PBE+U run on monoclinic BaEuSnS4 in P21/c finished: lattice parameter a = 7.976 angstrom, b = 9.217 angstrom, cell parameter along the c axis = 12.00 angstrom, β (conventional cell) = 116.4 degrees
revPBE run on vacancy-ordered double perovskite Rb2WCl6 in Fm-3m, -3% isotropic strain within the (111) plane finished: volume = 30.8 Å³/atom; vs measured: unstrained Rb2WCl6 (Fm-3m): volume = 27.42 Å³/atom (293 K, diffraction)
PBEsol run on tetragonal YbSnWO6 in P4mm, 9 GPa finished: lattice parameter a = 3.810 angstrom, cell parameter along the c axis = 7.874 angstrom, density ρ = 8.303 g/cc, average nearest-neighbour interatomic distance = 1.955 angstrom, shortest W–X distance (X in the first shell) = 1.837 angstrom, first-shell W bond distance (max.) = 1.907 angstrom
PET-OMat-S (machine-learned potential) run on orthorhombic NiCo3Si8 in Cmmm finished: volume = 12.8 Å³/atom
PBEsol run on L11 NiCu, 1.5 GPa (remark: without LO-TO splitting) finished: highest Γ-point phonon frequency = 302 1/cm
PBEsol run on cubic ZrSc3N4 in Pm-3m finished: volume = 11.3 Å³/atom
PBEsol run on orthorhombic CuAl2O2S2 in Imma, [010] axis strained uniaxially by +1.5% finished: lattice parameter a = 5.948 angstrom, b = 7.277 angstrom, cell parameter along the c axis = 8.420 angstrom, density ρ = 3.894 g/cc, average nearest-neighbour interatomic distance = 2.024 angstrom, shortest Al–X distance (X in the first shell) = 1.888 angstrom
LDA run on GeSi2O6 in C2, +2.4% biaxial strain in the (010) plane finished: total energy per atom referenced to zero strain = 5.234 meV/atom, mean in-plane normal stress in the tension-positive convention = 2.841 GPa
r2SCAN run on orthorhombic MnFeP2 in Pmn21 finished: D(E) averaged from about 0.4 eV below to about 0.4 eV above E_F = 0.583 states/eV per atom, spin polarisation near the Fermi level = -46.19 %, max. atomic spin moment m_s = 1.108 μB
r2SCAN run on hexagonal InGaO3 in P63/mmc, at 6 GPa finished: average electron effective mass = 0.23 m_e
LDA run on trigonal GeScSb3S7 in P3m1, [0001] axis strained uniaxially by -2% finished: calculated band gap E_g = 0.32 eV
r2SCAN+D3(BJ)-ATM run on cubic ruthenium diselenide in Pa-3 finished: Hill-averaged shear modulus G_H = 105.7 GPa, VRH Young's modulus = 258.1 GPa, elastic constant C11 = 344.3 GPa, elastic constant C12 = 59.01 GPa, elastic constant C44 = 86.33 GPa
PBEsol run on tetragonal WCu in P4/nmm finished: D(E) averaged from about 0.2 eV below to about 0.2 eV above E_F = 0.559 states/eV per atom, average Fermi velocity = 4.125 10⁵ m/s
LDA run on tetragonal Ba2MnMoO6 in I4/mmm (remark: not the ground state) finished: max. atomic spin moment m_s = 4.090 μB; vs measured: Ba2MnMoO6 (cubic rock-salt-ordered double perovskite, Fm-3m): ordered moment = 4.04 μB (powder, for Mn, neutron diffraction)
MACE-MPA-0 (machine-learned potential) run on orthorhombic GaAl2BSb4 in Pmm2 finished: lowest zone-centre optic mode frequency (negative when imaginary) = 52.81 1/cm
PBE run on 6H-SiC in P63mc, started as P63mc (form 2) finished: energy per atom referenced to the R3m structure = -0.21 meV/atom
PBE run on HfZrO3Te, sheet, +2% uniaxial strain along a shortest lattice vector, other dimensions held (remark: doubtful) finished: electron affinity χ = 4.25 eV
HSE06 run on orthorhombic bismuth trisulfide in Pnma, [010] axis strained uniaxially by +1% finished: calculated E_g^dir = 1.842 eV; vs measured: Bi2S3 (Pnma): smallest direct gap = 1.7 eV (electrodeposited film)
PBE+U run on rhombohedral VCr2AlO6 in R3 (remark: not the ground state) finished: magnetization M = 0.80 μB per atom
PET-OMat-S (machine-learned potential) run on Na2MoO4 in Fd-3m, +0.5% uniaxial strain along [001] finished: volume = 14.0 Å³/atom; vs measured: unstrained Na2MoO4 (Fd-3m): volume = 13.50 Å³/atom (298 K, diffraction)
PBE run on BaTiNi2Sb2 in R3m, +2% uniaxial strain along [0001] finished: D(E) averaged from about 0.2 eV below to about 0.2 eV above E_F = 0.488 states/eV per atom
PET-OMAD-S (machine-learned potential) run on MoP in P63/mmc, -3% uniaxial strain along [1-100] finished: volume = 13.9 Å³/atom; vs measured: unstrained MoP (P-6m2): volume = 14.35 Å³/atom (diffraction)
PBE+D3 run on trigonal elemental sulfur in P3121 finished: volume = 26.8 Å³/atom; vs measured: S (Fddd): volume = 25.76 Å³/atom (298 K, diffraction)
PBEsol run on trigonal Ga2AlAs3 in P3m1, [11-20] axis strained uniaxially by +2% finished: total energy per atom referenced to zero strain = 2.936 meV/atom, longitudinal stress in uniaxial tension (+) or compression (−) = 2.066 GPa